compound  space group  case  experimental value  functional  remark  highest optical phonon frequency at Γ [cm⁻¹]
Hf2NbCN2  No. 139  -  -  PET-OMAD-S (machine-learned potential)  without LO-TO splitting  656
ZnPd2In  No. 225  -  -  HSE06  without LO-TO splitting  168
Pb4SSe2Te  R3m  at 6 GPa  -  GFN1-xTB (tight binding)  without LO-TO splitting  281
Ti3InN2  No. 194  -  -  SevenNet-l3i5 (machine-learned potential)  without LO-TO splitting  568
MoPt2Ni  No. 123  -  -  HSE06  without LO-TO splitting  221
LaYMo2B2N2  No. 99  -  -  PBEsol  without LO-TO splitting  1083
L12 MnPt3  No. 221  +1.6% (110) biaxial strain, out-of-plane dimension fixed  -  PBEsol  without LO-TO splitting  198
wurtzite BP  -  +1.6% [11-20] uniaxial strain, lateral dimensions fixed  unstrained BP (zinc blende, F-43m): highest zone-centre phonon = 794 cm⁻¹ (300 K, Raman scattering)  PBEsol  without LO-TO splitting  798
ScZr2Mg  No. 119  -  -  PET-OMAD-S (machine-learned potential)  without LO-TO splitting  263
K3RbGe2As4  No. 8  uniaxial strain ∥ [100]: +2%  -  r²SCAN  without LO-TO splitting  270
Al3NPAs  No. 44  -  -  r²SCAN  without LO-TO splitting  535
RbPN2  No. 227  -  -  r²SCAN  without LO-TO splitting  1280
AuGeAs2  No. 12  -  -  HSE06  without LO-TO splitting  262
MgZn4Te2Se3  Cm  -  -  PBEsol  without LO-TO splitting  295
MgIn2SnAs4  No. 121  -  -  PBE0+SOC  without LO-TO splitting  290
TiZrSnS6  Cm  +0.8% biaxial strain in the (001) plane  -  rVV10  without LO-TO splitting  342
MgCd2Te3  No. 9  -  -  PET-OMat-S (machine-learned potential)  without LO-TO splitting  243
Ba2InBiO6  No. 148  -  -  MACE-MPA-0 (machine-learned potential)  without LO-TO splitting  634
FrRbAg2Te2  No. 164  under an applied pressure of 1.5 GPa  -  HISS  without LO-TO splitting  144
RbTlInNbTe4  No. 23  cell parameters taken from CsTlInNbTe4  -  PBEsol  without LO-TO splitting  267
Ag2GeS3  Cc  -  -  r²SCAN  without LO-TO splitting  414
ZnHg3Se4  No. 38  -  -  BEEF-vdW  without LO-TO splitting  173
Hf2Ta2CN2  No. 44  -  -  PBEsol  without LO-TO splitting  639
WC-type NbN  No. 187  uniaxial strain ∥ [11-20]: -2%  -  PBEsol  without LO-TO splitting  553